First-principles data

WC run on rock-salt HfC (Fm-3m) finished: density of states within about 0.4 eV of the Fermi level = 0.147 states/eV per atom
DFT-PBEsol run on MnInO₃ (No. 194) (remark: not the ground state) finished: density of states within about 0.4 eV of the Fermi level = 0.171 states/eV per atom, spin polarisation near the Fermi level = -4.66 %, largest spin moment on one atom = 2.945 μB [measured: MnInO3 (P63cm): ordered moment 3.25 μB (for Mn, at 1.5 K, by neutron diffraction, on a powder)]
DFT-r2SCAN run on gold finished: density of states within about 0.4 eV of the Fermi level = 0.304 states/eV per atom, shear modulus (Hill average) = 18.24 GPa, Young's modulus (Hill average) = 52.64 GPa, elastic constant C11 = 168.1 GPa, elastic constant C12 = 146.5 GPa, elastic constant C44 = 25.95 GPa [measured: shear modulus 27 GPa (polycrystal, pure, annealed), Young's modulus 77 GPa (298 K, commercially pure), C11 190 GPa, C12 166 GPa (single crystal), C44 42 GPa (cubic, single crystal, 296.5 K)]
DFT-r2SCAN run on CoFeTa₉S₆ (No. 174) (remark: doubtful) finished: density of states within about 0.4 eV of the Fermi level = 0.489 states/eV per atom
LAK run on In2GaAs2Sb (P3m1) finished: density of states within about 0.4 eV of the Fermi level = 0.048 states/eV per atom
r2SCAN+rVV10 run on lithium iron arsenide (No. 129) finished: density of states within about 0.4 eV of the Fermi level = 0.553 states/eV per atom, spin polarisation near the Fermi level = -1.48 %, largest spin moment on one atom = 2.269 μB
DFT (LDA) run on Hf7ZrCN7 (P1) finished: density of states within about 0.4 eV of the Fermi level = 0.237 states/eV per atom
r2SCAN+rVV10 run on TiMoTe4 (P-6m2), Sb substituting for Te (next to 3 Mo), under +1.5% of biaxial strain in the (0001) plane, 25% Sb finished: density of states within about 0.4 eV of the Fermi level = 0.705 states/eV per atom
vdW-DF2 run on Zn₂AgCd (No. 225) finished: density of states within about 0.4 eV of the Fermi level = 0.209 states/eV per atom
RPBE run on La3In (Fm-3m) finished: density of states within about 0.4 eV of the Fermi level = 1.726 states/eV per atom
DFT (LDA) run on ZrHfSe₃Te (No. 156), As on the Te site (As_Te), 1 of 4 replaced finished: density of states within about 0.4 eV of the Fermi level = 0.243 states/eV per atom
r2SCAN+D3(BJ) run on fcc Ca (Fm-3m) finished: density of states within about 0.4 eV of the Fermi level = 1.029 states/eV per atom, shear modulus (Hill average) = 9.90 GPa, Young's modulus (Hill average) = 25.27 GPa, elastic constant C11 = 23.85 GPa, elastic constant C12 = 16.33 GPa, elastic constant C44 = 18.48 GPa [measured: shear modulus 7.85 GPa (0 K), Young's modulus 19.6 GPa (α (fcc)), C11 27 GPa, C12 16 GPa (single crystal), C44 16 GPa]
DFT (LDA) run on L12 Pd₃Fe (No. 221) finished: density of states within about 0.4 eV of the Fermi level = 1.098 states/eV per atom, spin polarisation near the Fermi level = -44.23 %, largest spin moment on one atom = 3.247 μB [measured: ordered moment 2.73 μB (ordered AuCu3 type, for Fe)]
revTPSS run on ordered W₀.₂₅Mo₀.₇₅C (No. 194), Cl on the C site (Cl_C) (next to 6 Mo), 1 of 16 replaced finished: density of states within about 0.4 eV of the Fermi level = 0.306 states/eV per atom
optB88-vdW run on Nb₃TaAsP₃ (No. 8) finished: density of states within about 0.4 eV of the Fermi level = 0.254 states/eV per atom
DFT-PBEsol run on Ga2AlPSb2 (P3m1) finished: density of states within about 0.4 eV of the Fermi level = 0.060 states/eV per atom
RPBE run on NiCo₂Si₆ (No. 164) finished: density of states within about 0.4 eV of the Fermi level = 0.241 states/eV per atom
DFT-PBEsol run on PtRu₃ (No. 221) finished: density of states within about 0.4 eV of the Fermi level = 1.023 states/eV per atom
rVV10 run on HfZrBr₄Cl₂ (No. 12) finished: density of states within about 0.4 eV of the Fermi level = 0.311 states/eV per atom
DFT (LDA) run on CrLaGe₃ (No. 194) finished: density of states within about 0.4 eV of the Fermi level = 0.457 states/eV per atom, spin polarisation near the Fermi level = -3.40 %, largest spin moment on one atom = 1.236 μB [measured: ordered moment 1.25 μB (hexagonal BaNiO3-type, for Cr)]
DFT-PBE run on ordered In₀.₆Ga₀.₄Sb (No. 160) (remark: doubtful) finished: density of states within about 0.4 eV of the Fermi level = 0.056 states/eV per atom
WC run on VTaC (No. 156) finished: density of states within about 0.4 eV of the Fermi level = 0.502 states/eV per atom
DFT (LDA) run on Ni₃Co₄Fe₇ (No. 123) finished: density of states within about 0.4 eV of the Fermi level = 1.204 states/eV per atom, spin polarisation near the Fermi level = -63.24 %, largest spin moment on one atom = 2.622 μB
DFT-PBE run on B1 tin carbide, Li on the Sn site (Li_Sn), 1 of 16 replaced (remark: doubtful) finished: density of states within about 0.4 eV of the Fermi level = 0.428 states/eV per atom